OFR2 run on Sc3Au2Ga in P4/mmm finished: volume = 19 Å³/atom
PET-MAD-S 1.6 (machine-learned potential) run on Rh finished: volume = 14 Å³/atom [lab value: volume 13.75 Å³/atom (diffraction)]